Relaxed structures from a DFT study of Hf on Mo's site in MoSe2 (P63/mmc)

They can include metastable forms and reference structures, such as a clean host or a free molecule. Learned potentials proposed many of the starting structures, and made any amorphous part.

A periodic cell (HfMo17Se36), relaxed in HSE06:
54
Lattice="9.916 0 0 4.958 8.5875 0 0 0 13.0926" pbc="T T T"
Se 1.737 0.904 1.609
Se 8.182 0.909 1.597
Se 4.958 0.953 1.635
Se 3.305 3.82 1.642
Se 6.621 3.819 1.647
Se 9.914 3.918 1.612
Se 4.962 6.692 1.648
Se 8.278 6.689 1.622
Se 11.563 6.685 1.631
Mo 3.334 1.899 3.271
Mo 6.571 1.897 3.271
Hf 9.9 1.894 3.27
Mo 4.956 4.77 3.271
Mo 8.254 4.825 3.271
Mo 11.574 4.805 3.271
Mo 6.653 7.597 3.27
Mo 9.914 7.632 3.271
Mo 13.187 7.603 3.271
Se 1.737 0.902 4.931
Se 8.183 0.907 4.944
Se 4.959 0.952 4.907
Se 3.305 3.819 4.9
Se 6.621 3.818 4.894
Se 9.914 3.917 4.93
Se 4.963 6.691 4.893
Se 8.278 6.689 4.92
Se 11.564 6.684 4.91
Se 3.306 1.907 8.179
Se 6.612 1.907 8.179
Se 9.917 1.908 8.179
Se 4.959 4.77 8.18
Se 8.264 4.77 8.179
Se 11.57 4.77 8.179
Se 6.612 7.633 8.181
Se 9.918 7.634 8.179
Se 13.222 7.633 8.179
Mo 1.657 0.959 9.816
Mo 4.963 0.959 9.815
Mo 8.268 0.959 9.815
Mo 3.309 3.821 9.815
Mo 6.615 3.821 9.815
Mo 9.921 3.821 9.814
Mo 4.962 6.683 9.815
Mo 8.268 6.684 9.815
Mo 11.573 6.683 9.815
Se 8.264 4.773 11.45
Se 3.306 1.91 11.452
Se 6.61 1.909 11.451
Se 9.916 1.91 11.451
Se 4.958 4.772 11.451
Se 11.568 4.773 11.451
Se 6.611 7.635 11.451
Se 9.918 7.636 11.451
Se 13.221 7.635 11.451

A periodic cell (HfMo17Se36, charge -1, net moment 1 μB), relaxed in HSE06 with forces of up to 0.18 eV/Å left:
54
Lattice="9.916 0 0 4.958 8.5875 0 0 0 13.0926" pbc="T T T"
Se 1.748 0.904 1.584
Se 4.96 0.948 1.624
Se 8.192 0.906 1.596
Se 3.321 3.819 1.642
Se 9.924 3.915 1.604
Se 4.973 6.682 1.642
Se 8.283 6.7 1.619
Se 11.577 6.682 1.626
Se 6.638 3.816 1.654
Mo 3.351 1.906 3.27
Mo 6.563 1.883 3.271
Hf 9.94 1.879 3.27
Mo 4.973 4.769 3.271
Mo 8.276 4.841 3.271
Mo 11.59 4.802 3.271
Mo 6.645 7.593 3.271
Mo 9.924 7.633 3.271
Mo 13.208 7.595 3.271
Se 4.961 0.948 4.918
Se 8.192 0.906 4.944
Se 3.321 3.819 4.899
Se 6.639 3.815 4.888
Se 9.925 3.913 4.937
Se 4.974 6.682 4.9
Se 8.284 6.699 4.923
Se 11.578 6.682 4.916
Se 1.748 0.904 4.955
Se 3.306 1.911 8.18
Se 6.61 1.91 8.18
Se 9.916 1.91 8.178
Se 4.959 4.772 8.178
Se 8.263 4.773 8.18
Se 11.569 4.772 8.18
Se 6.61 7.634 8.181
Se 9.916 7.636 8.18
Se 13.222 7.635 8.18
Mo 1.656 0.959 9.816
Mo 4.962 0.96 9.817
Mo 8.267 0.96 9.816
Mo 3.31 3.822 9.816
Mo 6.614 3.822 9.816
Mo 9.92 3.822 9.816
Mo 4.962 6.683 9.816
Mo 8.267 6.684 9.817
Mo 11.573 6.684 9.816
Se 3.306 1.911 11.453
Se 6.611 1.91 11.453
Se 9.916 1.909 11.454
Se 4.959 4.771 11.454
Se 8.263 4.772 11.453
Se 11.569 4.772 11.453
Se 6.61 7.634 11.453
Se 9.917 7.635 11.453
Se 13.222 7.634 11.453

A periodic cell (HfMo17Se36, charge -2), relaxed in HSE06:
54
Lattice="9.916 0 0 4.958 8.5875 0 0 0 13.0926" pbc="T T T"
Se 1.736 0.921 1.589
Se 8.206 0.922 1.591
Se 4.973 0.956 1.621
Se 6.626 3.824 1.648
Se 9.929 3.906 1.589
Se 4.972 6.69 1.649
Se 8.282 6.691 1.639
Se 11.577 6.693 1.625
Se 3.312 3.821 1.651
Mo 3.353 1.897 3.273
Mo 6.58 1.905 3.272
Hf 9.923 1.91 3.272
Mo 4.968 4.776 3.272
Mo 8.266 4.804 3.272
Mo 11.582 4.814 3.272
Mo 6.641 7.617 3.273
Mo 9.929 7.641 3.272
Mo 13.205 7.608 3.273
Se 4.973 0.956 4.924
Se 3.312 3.821 4.894
Se 6.627 3.824 4.896
Se 4.972 6.689 4.897
Se 8.282 6.69 4.906
Se 11.577 6.692 4.92
Se 1.737 0.921 4.956
Se 8.206 0.921 4.954
Se 9.929 3.905 4.956
Se 3.319 1.917 8.18
Se 6.624 1.917 8.181
Se 9.93 1.917 8.179
Se 4.971 4.779 8.178
Se 8.276 4.779 8.181
Se 11.582 4.779 8.18
Se 6.623 7.641 8.18
Se 9.929 7.642 8.181
Se 13.236 7.642 8.18
Mo 1.67 0.965 9.818
Mo 4.975 0.966 9.819
Mo 8.281 0.966 9.819
Mo 3.323 3.828 9.819
Mo 6.626 3.828 9.819
Mo 9.933 3.829 9.819
Mo 4.975 6.689 9.819
Mo 8.279 6.69 9.819
Mo 11.586 6.69 9.818
Se 3.319 1.916 11.458
Se 6.625 1.916 11.458
Se 9.93 1.916 11.459
Se 4.971 4.778 11.46
Se 8.275 4.778 11.457
Se 11.583 4.779 11.457
Se 6.623 7.641 11.457
Se 9.93 7.64 11.457
Se 13.236 7.641 11.457

A periodic cell (HfMo17Se36, charge +2), relaxed in HSE06 with forces of up to 0.13 eV/Å left:
54
Lattice="9.916 0 0 4.958 8.5875 0 0 0 13.0926" pbc="T T T"
Se 1.726 0.888 1.56
Se 8.18 0.897 1.581
Se 4.942 0.953 1.598
Se 3.327 3.822 1.603
Se 6.627 3.809 1.611
Se 9.9 3.91 1.57
Se 4.966 6.7 1.607
Se 8.292 6.687 1.561
Se 11.55 6.657 1.593
Mo 3.313 1.921 3.232
Mo 6.544 1.893 3.242
Hf 9.93 1.903 3.242
Mo 4.975 4.784 3.235
Mo 11.58 4.771 3.233
Mo 8.254 4.851 3.238
Mo 6.681 7.577 3.227
Mo 9.906 7.626 3.234
Mo 13.168 7.577 3.223
Se 1.732 0.887 4.914
Se 8.169 0.901 4.898
Se 4.931 0.951 4.874
Se 3.319 3.832 4.868
Se 6.629 3.816 4.867
Se 9.898 3.916 4.911
Se 4.962 6.702 4.86
Se 8.286 6.697 4.909
Se 11.555 6.666 4.877
Se 3.309 1.907 8.197
Se 6.609 1.904 8.197
Se 9.916 1.905 8.196
Se 4.96 4.768 8.199
Se 8.266 4.769 8.196
Se 11.568 4.766 8.194
Se 6.611 7.63 8.197
Se 9.916 7.634 8.198
Se 13.224 7.632 8.195
Mo 1.658 0.957 9.829
Mo 4.962 0.96 9.833
Mo 8.268 0.958 9.828
Mo 3.31 3.821 9.83
Mo 6.618 3.819 9.829
Mo 9.921 3.822 9.829
Mo 4.963 6.686 9.831
Mo 8.269 6.683 9.83
Mo 11.574 6.682 9.827
Se 3.3 1.908 11.459
Se 6.613 1.909 11.459
Se 9.913 1.909 11.456
Se 4.956 4.773 11.456
Se 8.262 4.772 11.456
Se 11.568 4.773 11.456
Se 6.612 7.636 11.457
Se 9.917 7.632 11.455
Se 13.216 7.634 11.456

A periodic cell (HfMo17Se36, charge +2), relaxed in HSE06:
54
Lattice="9.916 0 0 4.958 8.5875 0 0 0 13.0926" pbc="T T T"
Se 1.741 0.892 1.576
Se 4.964 0.939 1.576
Se 8.186 0.905 1.576
Se 3.292 3.805 1.625
Se 6.616 3.817 1.621
Se 9.907 3.923 1.583
Se 4.96 6.688 1.623
Se 8.285 6.688 1.562
Se 11.55 6.692 1.58
Mo 3.375 1.867 3.244
Mo 6.546 1.881 3.245
Hf 9.916 1.893 3.249
Mo 4.946 4.768 3.242
Mo 11.562 4.848 3.245
Mo 8.242 4.852 3.248
Mo 6.683 7.561 3.244
Mo 9.905 7.633 3.244
Mo 13.158 7.59 3.245
Se 1.748 0.889 4.916
Se 4.964 0.94 4.914
Se 8.184 0.905 4.918
Se 3.292 3.807 4.863
Se 6.611 3.817 4.869
Se 9.908 3.922 4.913
Se 4.96 6.688 4.866
Se 8.285 6.688 4.928
Se 11.55 6.693 4.911
Se 3.305 1.909 8.187
Se 6.61 1.909 8.188
Se 9.916 1.909 8.186
Se 4.957 4.771 8.187
Se 8.263 4.771 8.189
Se 11.568 4.771 8.187
Se 6.61 7.633 8.189
Se 9.916 7.634 8.19
Se 13.222 7.634 8.188
Mo 1.659 0.958 9.818
Mo 4.962 0.959 9.819
Mo 8.269 0.96 9.819
Mo 3.31 3.822 9.818
Mo 6.616 3.821 9.818
Mo 9.921 3.82 9.818
Mo 4.962 6.683 9.819
Mo 8.268 6.684 9.819
Mo 11.576 6.682 9.819
Se 3.305 1.907 11.448
Se 6.612 1.907 11.448
Se 9.918 1.906 11.449
Se 4.958 4.769 11.448
Se 8.264 4.768 11.447
Se 11.57 4.769 11.448
Se 6.61 7.633 11.447
Se 9.919 7.632 11.446
Se 13.222 7.632 11.447

A periodic cell (HfMo17Se36, net moment 2 μB), relaxed in HSE06 with forces of up to 0.16 eV/Å left:
54
Lattice="9.916 0 0 4.958 8.5875 0 0 0 13.0926" pbc="T T T"
Se 1.73 0.905 1.591
Se 8.189 0.911 1.606
Se 4.945 0.952 1.622
Se 3.316 3.826 1.636
Se 6.623 3.818 1.648
Se 9.91 3.91 1.589
Se 8.286 6.691 1.619
Se 11.553 6.67 1.617
Se 4.962 6.699 1.653
Mo 3.328 1.921 3.27
Mo 6.543 1.888 3.271
Hf 9.931 1.917 3.271
Mo 4.968 4.778 3.271
Mo 8.271 4.827 3.271
Mo 11.581 4.785 3.271
Mo 6.672 7.605 3.27
Mo 9.922 7.634 3.271
Mo 13.155 7.587 3.27
Se 8.189 0.91 4.934
Se 4.945 0.951 4.919
Se 3.316 3.826 4.905
Se 6.624 3.818 4.893
Se 4.963 6.698 4.888
Se 8.286 6.69 4.922
Se 11.555 6.67 4.924
Se 1.73 0.904 4.95
Se 9.911 3.909 4.953
Se 3.306 1.908 8.18
Se 6.61 1.908 8.18
Se 9.916 1.908 8.179
Se 4.959 4.771 8.179
Se 8.264 4.771 8.18
Se 11.569 4.77 8.18
Se 6.611 7.633 8.18
Se 9.916 7.634 8.18
Se 13.222 7.633 8.18
Mo 1.656 0.958 9.815
Mo 4.962 0.958 9.816
Mo 8.267 0.958 9.815
Mo 3.31 3.821 9.815
Mo 6.614 3.821 9.815
Mo 9.92 3.82 9.815
Mo 4.962 6.683 9.815
Mo 8.267 6.683 9.815
Mo 11.573 6.683 9.815
Se 3.305 1.909 11.451
Se 6.611 1.909 11.451
Se 9.916 1.909 11.452
Se 4.958 4.772 11.451
Se 8.263 4.771 11.45
Se 11.569 4.772 11.45
Se 6.611 7.634 11.45
Se 9.916 7.634 11.451
Se 13.221 7.634 11.451

A periodic cell (HfMo17Se36, charge +1, net moment 3 μB), relaxed in DD-RSH-CAM:
54
Lattice="9.916 0 0 4.958 8.5875 0 0 0 13.0926" pbc="T T T"
Se 1.744 0.901 1.588
Se 4.968 0.939 1.597
Se 8.185 0.908 1.592
Se 6.619 3.814 1.649
Se 9.917 3.929 1.59
Se 4.96 6.688 1.645
Se 8.283 6.69 1.598
Se 11.555 6.697 1.597
Se 3.292 3.81 1.654
Mo 3.375 1.867 3.27
Mo 6.546 1.88 3.276
Hf 9.916 1.909 3.27
Mo 4.955 4.768 3.271
Mo 8.247 4.847 3.273
Mo 11.568 4.854 3.272
Mo 6.665 7.582 3.268
Mo 9.917 7.636 3.271
Mo 13.166 7.59 3.265
Se 4.964 0.938 4.944
Se 8.184 0.911 4.949
Se 3.291 3.812 4.887
Se 6.62 3.816 4.894
Se 4.958 6.688 4.893
Se 8.28 6.696 4.943
Se 11.559 6.7 4.943
Se 1.746 0.903 4.95
Se 9.915 3.928 4.953
Se 3.307 1.907 8.182
Se 6.61 1.907 8.182
Se 9.917 1.907 8.18
Se 4.958 4.769 8.181
Se 8.264 4.77 8.181
Se 11.568 4.769 8.18
Se 6.61 7.632 8.182
Se 9.916 7.634 8.183
Se 13.223 7.634 8.181
Mo 1.657 0.959 9.815
Mo 4.963 0.96 9.817
Mo 8.269 0.959 9.815
Mo 3.31 3.821 9.815
Mo 6.615 3.821 9.815
Mo 9.921 3.821 9.815
Mo 4.963 6.683 9.816
Mo 8.267 6.683 9.815
Mo 11.574 6.683 9.814
Se 6.612 1.91 11.45
Se 4.957 4.772 11.45
Se 8.262 4.771 11.449
Se 11.569 4.773 11.449
Se 6.611 7.634 11.45
Se 9.916 7.633 11.448
Se 13.22 7.634 11.449
Se 3.303 1.909 11.45
Se 9.915 1.909 11.451

A periodic cell (HfMo17Se36), relaxed in DD-RSH-CAM:
54
Lattice="9.916 0 0 4.958 8.5875 0 0 0 13.0926" pbc="T T T"
Se 1.74 0.902 1.602
Se 8.179 0.907 1.59
Se 4.959 0.953 1.635
Se 3.305 3.819 1.642
Se 6.621 3.819 1.647
Se 9.914 3.921 1.606
Se 4.962 6.692 1.648
Se 8.278 6.689 1.622
Se 11.564 6.685 1.632
Mo 3.332 1.898 3.271
Mo 6.573 1.896 3.271
Hf 9.9 1.894 3.27
Mo 4.956 4.77 3.271
Mo 8.256 4.823 3.271
Mo 11.572 4.803 3.271
Mo 6.652 7.599 3.27
Mo 9.914 7.631 3.271
Mo 13.187 7.605 3.271
Se 1.739 0.901 4.938
Se 4.96 0.953 4.907
Se 3.305 3.819 4.9
Se 6.621 3.819 4.894
Se 9.914 3.92 4.936
Se 4.963 6.692 4.893
Se 8.278 6.689 4.919
Se 11.565 6.684 4.91
Se 8.181 0.906 4.951
Se 3.306 1.906 8.178
Se 6.612 1.907 8.178
Se 9.917 1.907 8.178
Se 4.958 4.77 8.179
Se 8.264 4.769 8.179
Se 11.57 4.77 8.178
Se 6.612 7.633 8.18
Se 9.918 7.634 8.179
Se 13.222 7.633 8.179
Mo 1.657 0.959 9.816
Mo 4.963 0.959 9.815
Mo 8.268 0.959 9.815
Mo 3.31 3.821 9.815
Mo 6.615 3.821 9.815
Mo 9.921 3.821 9.814
Mo 4.962 6.683 9.815
Mo 8.268 6.684 9.815
Mo 11.574 6.684 9.815
Se 3.305 1.91 11.453
Se 6.61 1.91 11.452
Se 9.916 1.91 11.452
Se 4.957 4.772 11.451
Se 8.264 4.773 11.45
Se 11.567 4.773 11.452
Se 6.61 7.635 11.451
Se 9.917 7.636 11.451
Se 13.221 7.635 11.452

A periodic cell (HfMo17Se36, charge -1, net moment 1 μB), relaxed in DD-RSH-CAM with forces of up to 0.15 eV/Å left:
54
Lattice="9.916 0 0 4.958 8.5875 0 0 0 13.0926" pbc="T T T"
Se 1.747 0.906 1.594
Se 8.195 0.909 1.59
Se 4.97 0.951 1.629
Se 3.315 3.818 1.647
Se 9.927 3.913 1.601
Se 4.973 6.687 1.648
Se 8.285 6.689 1.629
Se 11.577 6.686 1.628
Se 6.633 3.818 1.65
Mo 3.35 1.896 3.273
Mo 6.58 1.894 3.273
Hf 9.919 1.889 3.274
Mo 4.968 4.768 3.273
Mo 8.272 4.816 3.273
Mo 11.581 4.806 3.273
Mo 6.652 7.602 3.273
Mo 9.927 7.631 3.273
Mo 13.204 7.603 3.273
Se 4.971 0.949 4.916
Se 3.316 3.817 4.899
Se 6.632 3.817 4.896
Se 9.928 3.912 4.947
Se 4.974 6.686 4.898
Se 8.286 6.689 4.917
Se 11.578 6.685 4.918
Se 1.749 0.905 4.951
Se 8.195 0.907 4.956
Se 3.306 1.909 8.176
Se 6.611 1.909 8.176
Se 9.916 1.909 8.175
Se 4.958 4.771 8.175
Se 8.264 4.771 8.176
Se 11.569 4.772 8.176
Se 6.611 7.634 8.177
Se 9.917 7.635 8.177
Se 13.222 7.634 8.176
Mo 1.657 0.959 9.814
Mo 4.962 0.96 9.814
Mo 8.268 0.959 9.814
Mo 3.31 3.822 9.814
Mo 6.614 3.821 9.814
Mo 9.92 3.822 9.814
Mo 4.962 6.683 9.814
Mo 8.267 6.684 9.814
Mo 11.573 6.684 9.814
Se 3.305 1.91 11.452
Se 6.611 1.909 11.452
Se 9.917 1.909 11.453
Se 4.958 4.772 11.453
Se 8.263 4.772 11.451
Se 11.569 4.772 11.452
Se 6.61 7.635 11.452
Se 9.917 7.635 11.452
Se 13.222 7.635 11.452

A periodic cell (HfMo17Se36, charge -2), relaxed in DD-RSH-CAM:
54
Lattice="9.916 0 0 4.958 8.5875 0 0 0 13.0926" pbc="T T T"
Se 1.739 0.92 1.583
Se 8.203 0.921 1.585
Se 4.973 0.956 1.62
Se 6.627 3.824 1.649
Se 9.929 3.911 1.583
Se 4.972 6.691 1.649
Se 8.282 6.691 1.639
Se 11.577 6.694 1.624
Se 3.311 3.821 1.652
Mo 3.352 1.894 3.273
Mo 6.58 1.902 3.272
Hf 9.923 1.91 3.272
Mo 4.967 4.776 3.272
Mo 8.269 4.804 3.272
Mo 11.579 4.815 3.272
Mo 6.642 7.619 3.273
Mo 9.929 7.641 3.272
Mo 13.203 7.61 3.273
Se 4.974 0.956 4.925
Se 3.311 3.821 4.893
Se 6.628 3.824 4.895
Se 4.972 6.691 4.897
Se 8.282 6.69 4.906
Se 11.577 6.693 4.921
Se 1.74 0.919 4.962
Se 8.203 0.92 4.96
Se 9.929 3.909 4.962
Se 3.319 1.917 8.18
Se 6.624 1.917 8.18
Se 9.929 1.917 8.178
Se 4.971 4.779 8.177
Se 8.276 4.779 8.18
Se 11.582 4.779 8.179
Se 6.623 7.641 8.18
Se 9.929 7.642 8.18
Se 13.235 7.642 8.179
Mo 1.67 0.965 9.818
Mo 4.975 0.966 9.82
Mo 8.281 0.966 9.819
Mo 3.323 3.828 9.819
Mo 6.626 3.829 9.819
Mo 9.933 3.829 9.82
Mo 4.975 6.689 9.819
Mo 8.279 6.69 9.819
Mo 11.586 6.69 9.818
Se 3.318 1.916 11.459
Se 6.625 1.916 11.459
Se 9.93 1.916 11.46
Se 4.971 4.778 11.461
Se 8.275 4.778 11.458
Se 11.583 4.779 11.458
Se 6.623 7.64 11.458
Se 9.93 7.64 11.458
Se 13.235 7.641 11.458

A periodic cell (HfMo17Se36, charge +2), relaxed in DD-RSH-CAM with forces of up to 0.11 eV/Å left:
54
Lattice="9.916 0 0 4.958 8.5875 0 0 0 13.0926" pbc="T T T"
Se 1.728 0.887 1.554
Se 8.178 0.895 1.572
Se 4.944 0.955 1.598
Se 3.326 3.821 1.603
Se 6.627 3.81 1.609
Se 9.9 3.914 1.564
Se 4.966 6.699 1.605
Se 8.291 6.686 1.562
Se 11.552 6.658 1.593
Mo 3.311 1.919 3.232
Mo 6.549 1.893 3.242
Hf 9.927 1.901 3.242
Mo 4.974 4.783 3.235
Mo 8.254 4.847 3.239
Mo 11.577 4.77 3.233
Mo 6.678 7.579 3.227
Mo 9.906 7.626 3.234
Mo 13.171 7.581 3.223
Se 1.736 0.886 4.92
Se 8.167 0.9 4.906
Se 4.932 0.952 4.874
Se 3.319 3.831 4.869
Se 6.628 3.817 4.868
Se 9.899 3.919 4.917
Se 4.962 6.702 4.862
Se 8.285 6.697 4.908
Se 11.557 6.667 4.877
Se 3.309 1.907 8.196
Se 6.609 1.904 8.196
Se 9.916 1.905 8.195
Se 4.96 4.767 8.198
Se 8.266 4.769 8.195
Se 11.568 4.766 8.193
Se 6.611 7.63 8.196
Se 9.916 7.634 8.197
Se 13.224 7.632 8.194
Mo 1.658 0.957 9.829
Mo 4.962 0.961 9.833
Mo 8.269 0.959 9.828
Mo 3.311 3.821 9.83
Mo 6.618 3.819 9.829
Mo 9.921 3.822 9.829
Mo 4.963 6.686 9.832
Mo 8.269 6.683 9.83
Mo 11.575 6.681 9.827
Se 3.3 1.908 11.46
Se 6.613 1.909 11.46
Se 9.913 1.909 11.457
Se 4.956 4.773 11.456
Se 8.262 4.772 11.457
Se 11.568 4.773 11.457
Se 6.612 7.636 11.458
Se 9.916 7.632 11.456
Se 13.216 7.634 11.457

A periodic cell (HfMo17Se36, charge +2), relaxed in DD-RSH-CAM with forces of up to 0.11 eV/Å left:
54
Lattice="9.916 0 0 4.958 8.5875 0 0 0 13.0926" pbc="T T T"
Se 1.744 0.89 1.572
Se 4.966 0.94 1.575
Se 8.184 0.904 1.571
Se 3.29 3.804 1.625
Se 6.615 3.818 1.62
Se 9.908 3.925 1.581
Se 4.961 6.689 1.622
Se 8.286 6.687 1.562
Se 11.55 6.693 1.579
Mo 3.376 1.865 3.245
Mo 6.549 1.882 3.245
Hf 9.915 1.89 3.249
Mo 4.942 4.768 3.242
Mo 8.242 4.848 3.248
Mo 11.56 4.849 3.245
Mo 6.683 7.561 3.244
Mo 9.905 7.633 3.245
Mo 13.159 7.592 3.246
Se 1.752 0.887 4.921
Se 4.966 0.94 4.915
Se 8.182 0.904 4.924
Se 3.29 3.806 4.864
Se 6.609 3.818 4.87
Se 9.909 3.925 4.917
Se 4.96 6.689 4.867
Se 8.286 6.687 4.929
Se 11.551 6.695 4.912
Se 3.305 1.909 8.186
Se 6.61 1.909 8.187
Se 9.916 1.909 8.185
Se 4.957 4.771 8.186
Se 8.263 4.771 8.188
Se 11.568 4.771 8.186
Se 6.61 7.633 8.188
Se 9.916 7.634 8.189
Se 13.222 7.635 8.187
Mo 1.659 0.958 9.817
Mo 4.962 0.96 9.818
Mo 8.27 0.961 9.819
Mo 3.311 3.822 9.818
Mo 6.616 3.821 9.818
Mo 9.921 3.82 9.818
Mo 4.962 6.682 9.819
Mo 8.268 6.685 9.819
Mo 11.577 6.682 9.818
Se 3.305 1.907 11.449
Se 6.611 1.907 11.448
Se 9.918 1.906 11.45
Se 4.957 4.769 11.449
Se 8.264 4.768 11.447
Se 11.569 4.769 11.449
Se 6.61 7.633 11.448
Se 9.919 7.632 11.447
Se 13.222 7.632 11.448

A periodic cell (HfMo17Se36, net moment 2 μB), relaxed in DD-RSH-CAM with forces of up to 0.16 eV/Å left:
54
Lattice="9.916 0 0 4.958 8.5875 0 0 0 13.0926" pbc="T T T"
Se 1.732 0.904 1.585
Se 8.186 0.909 1.599
Se 4.947 0.953 1.624
Se 3.315 3.826 1.638
Se 6.622 3.819 1.646
Se 9.911 3.913 1.583
Se 8.286 6.689 1.619
Se 11.555 6.671 1.618
Se 4.962 6.699 1.651
Mo 3.326 1.918 3.271
Mo 6.549 1.891 3.271
Hf 9.926 1.915 3.271
Mo 4.967 4.779 3.271
Mo 8.27 4.82 3.271
Mo 11.576 4.785 3.271
Mo 6.671 7.606 3.27
Mo 9.921 7.633 3.271
Mo 13.159 7.591 3.27
Se 8.186 0.909 4.942
Se 4.947 0.952 4.918
Se 3.315 3.826 4.904
Se 6.622 3.818 4.895
Se 4.963 6.699 4.89
Se 8.286 6.689 4.921
Se 11.556 6.671 4.922
Se 1.733 0.903 4.955
Se 9.912 3.912 4.959
Se 3.306 1.908 8.179
Se 6.611 1.907 8.179
Se 9.916 1.907 8.178
Se 4.959 4.771 8.178
Se 8.264 4.77 8.179
Se 11.569 4.77 8.179
Se 6.611 7.633 8.18
Se 9.916 7.633 8.179
Se 13.222 7.633 8.179
Mo 1.657 0.958 9.815
Mo 4.962 0.959 9.816
Mo 8.268 0.958 9.815
Mo 3.31 3.821 9.815
Mo 6.614 3.821 9.815
Mo 9.92 3.821 9.815
Mo 4.962 6.683 9.816
Mo 8.267 6.683 9.815
Mo 11.573 6.683 9.815
Se 3.304 1.909 11.452
Se 6.611 1.909 11.451
Se 9.916 1.909 11.453
Se 4.958 4.772 11.452
Se 8.263 4.771 11.451
Se 11.569 4.772 11.451
Se 6.611 7.634 11.451
Se 9.916 7.634 11.451
Se 13.221 7.634 11.451
